Calculated properties

AgF6GaSn (P312) by mBEEF → calculated band gap 3.2 eV
dihafnium sulfide (Hf2S) (P63/mmc), -1.2% (10-10) biaxial strain by r²SCAN → calculated band gap 0.0 eV
AlCr2GaS6 (Cm) by HSE → calculated band gap 2.0 eV
C4Hf3NbTa4 (P1) by HSE → calculated band gap 0.0 eV
CGe4Pb (P3m1), lattice fixed to that of SnGe4C by GAM → calculated band gap 0.0 eV
C2TaW (P-3m1), lattice fixed to that of TiTaC2 by HSE → calculated band gap 0.0 eV
sulphur dioxide (SO2) (Ama2) by r²SCANh → calculated band gap 5.6 eV
HfNi (P21/m) by vdW-DF-cx → calculated band gap 0.0 eV
Cu2O2Sr (I41/amd), uniaxial strain ∥ [001]: +2%, transverse dimensions constant by GGA-PBEsol → calculated band gap 1.8 eV [expt.: unstrained Cu2O2Sr (I41/amd): band gap 3.3 eV (298 K)]
ScAgSe2 (P3m1) by HSE → calculated band gap 2.1 eV
Au2CsRbSe4Te2 (C2), -0.5% [100] uniaxial strain by HISS → calculated band gap 2.0 eV
Al6CuGeLa2 (P4mm) by GGA-PBEsol → calculated band gap 0.0 eV
AsBiMgSn2 (Cmc21) by sX-LDA → calculated band gap 0.0 eV
Ni2SnZr (P63/mmc) by HSE → calculated band gap 0.0 eV [expt.: Ni2SnZr (Heusler, Fm-3m): band gap 0 eV (a metal, no gap)]
CoPtCu10 (C2/m) by TM → calculated band gap 0.0 eV
GaClBr2 (P1), on the lattice of InClBr2 by r²SCAN+D4+SOC → calculated band gap 2.8 eV
KLiSO4 (F-43m) by HSE → calculated band gap 6.6 eV
Nb5Al3 (Cmmm) by HSE → calculated band gap 0.0 eV
BeSSeTe2Zn3 (Pmm2) by DD-r²SCANH → calculated band gap 2.5 eV
NbTa2W3 (Amm2) by HSE → calculated band gap 0.0 eV
CuOPPd (P4/nmm) by MS-PBEl → calculated band gap 0.0 eV
In4La4SSe (C2/m) by HISS+SOC → calculated band gap 0.0 eV
Y3CuZn2 (P4/mmm) by HISS → calculated band gap 0.0 eV
Ge2HfV2Zr (P4mm) by GGA-PBEsol → calculated band gap 0.0 eV
L10 MnPt, -1.6% [001] uniaxial strain by rev-vdW-DF2 → calculated band gap 0.0 eV [expt.: unstrained MnPt (P4/mmm): band gap 0 eV (metallic, no gap)]
hexagonal titanium diboride, -2.25% [11-20] uniaxial strain by r²SCAN → calculated band gap 0.0 eV [expt.: unstrained TiB2 (P6/mmm): band gap 0 eV (a metal, no gap)]
As2Ga6P3Sb (P-4m2) by HISS → calculated band gap 1.7 eV
Cd3SeTe3Zn (R3m), -2.25% biaxial strain parallel to (10-10), zero out-of-plane strain by GGA-PBEsol → calculated band gap 0.4 eV
AgBiBr6Na2 (R3), lattice fixed to that of KNa2BiBr6 by r²SCAN → calculated band gap 2.6 eV
Cl6PtS2 (P-1), external pressure of 2 GPa by HSE06+D3(BJ) → calculated band gap 3.1 eV
AgAsNa2O4 (I-4) by DSH → calculated band gap 4.8 eV
HgMgSe5Zn3 (R3m), lattice fixed to that of MgHgZn3S5 by r²SCAN → calculated band gap 1.2 eV